- Y2C electride in R-3m: r2SCAN meta-GGA formation energy from the elements -0.42 eV per atom
- monoclinic Y₂Mo₄O₁₅ in P2₁/c, monoclinic, on the r2SCAN structure: r²SCAN with independent particles and HSE06's gap, where absorption reaches 1 per μm (remark: by direct transitions alone, 0.09 eV above the indirect gap) theoretical Eg (optical) 4.90 eV [observed: band gap = 3.5 eV (monoclinic, powder, UV-vis diffuse reflectance)]
- aluminate sodalite Ca₄Al₆WO₁₆ in I4̄3m, cubic: DFT (PBEsol) lattice parameter a 9.367 Å [observed: a = 9.29 Å (diffraction)]
- La2Zr2O7 in Fd-3m: revTPSS B0 164 GPa [observed: bulk modulus = 168 GPa (powder, synchrotron XRD in a diamond anvil cell)]
- rhombohedral bismuth(III) telluride: r²SCAN+D4 static dielectric constant ε0 73.9 [observed: static permittivity = 290 (single crystal, in the basal plane, 15 K, far-infrared reflectivity)]
- weissbergite (thallium antimony disulfide): HSEsol volume 26.3 Å³ per atom [observed: volume = 26.66 Å³/atom (diffraction)]
- fluorite-type mercury(II) fluoride: PET-OMat (a learned potential that was trained on PBE), at its own relaxed structure and not DFT's formation energy from the elements -1.39 eV per atom [observed: formation enthalpy = -422.6 kJ/mol (fluorite (C1), 298.15 K)]
- monoclinic Sr₂CaWO₆ in P2₁/c, monoclinic: DFT (PBEsol) formation energy from the elements -2.89 eV per atom
- cubic Ba₄Cu₃Ge₂₀ in Pm3̄n, cubic: rev-vdW-DF2 volume 22.8 Å³ per atom [observed: volume = 22.53 Å³/atom (diffraction)]
- fluorite calcium difluoride: AM05 theoretical smallest direct gap 7.65 eV [observed: smallest direct gap = 12.1 eV (far-UV reflectance)]
- tetragonal palladium monoselenide (PdSe) in P4₂/mbc, tetragonal: vdW-DF2 volume 22.8 Å³ per atom [observed: volume = 19.50 Å³/atom (153 K, diffraction)]
- dreyerite (bismuth orthovanadate): r²SCAN+D3 lattice parameter a 7.276 Å, unit-cell edge length c 6.432 Å [observed: a = 7.303 Å (dreyerite, zircon type, single crystal, X-ray diffraction)]
- trigonal lithium calcium hexafluoroaluminate (LiCaAlF₆) in P3̄1c, trigonal: vdW-DF-cx volume 11.8 Å³ per atom [observed: volume = 11.57 Å³/atom (diffraction)]
- monoclinic CsBiGeS₄ in P2₁/c, monoclinic: PBE0 theoretical smallest direct gap 3.73 eV
- L12 TaRh₃ in Pm3̄m, cubic: optB86b-vdW formation energy from the elements -0.62 eV per atom
- monoclinic CeWO₄Cl in Pc, monoclinic: MS2 net magnetic moment μ 0.14 μB/atom
- orthorhombic EuCdGeSe₄ in Ama2, orthorhombic: revPBE formation energy from the elements -0.85 eV per atom
- monoclinic titanic chloride (TiCl₄) in P2₁/c, monoclinic: LAK volume 28.7 Å³ per atom [observed: volume = 29.62 Å³/atom (150 K, diffraction)]
- rutile chromium(IV) oxide: vdW-DF2 formation energy from the elements -2.24 eV per atom [observed: formation enthalpy = -582.8 kJ/mol (298 K)]
- beta-silver(I) molybdate: PET-OMat, harmonic, on a structure that the potential relaxed and DFT didn't (remark: without LO-TO splitting) highest optical phonon frequency at Γ 789 1/cm [observed: highest zone-centre phonon = 872 cm⁻¹ (powder, 295 K, micro-Raman)]
- orthorhombic Pd₂Al in Pnma, orthorhombic: SCAN lattice parameter a 5.394 Å, unit-cell edge length b 4.046 Å, unit-cell edge length c 7.762 Å
- CoP3 in Im-3: AM05 elastic constant C33 344 GPa, elastic constant C44 117 GPa, elastic constant C66 117 GPa
- orthorhombic Ba₅(BO₃)₃F in Pnma, orthorhombic, on the r2SCAN structure: G0W0@r²SCAN theoretical electronic band gap 6.62 eV [observed: optical gap = 5.42 eV (orthorhombic, Sr5(BO3)3F type, single crystal, 80 K, optical absorption)]
- tetragonal dodecacalcium hepta-aluminate (Ca₁₂Al₁₄O₃₃) in I4̄, tetragonal: LAK theoretical smallest direct gap 1.82 eV [observed: Ca12Al14O33 (C12A7, I-43d): band gap = 7.0 eV]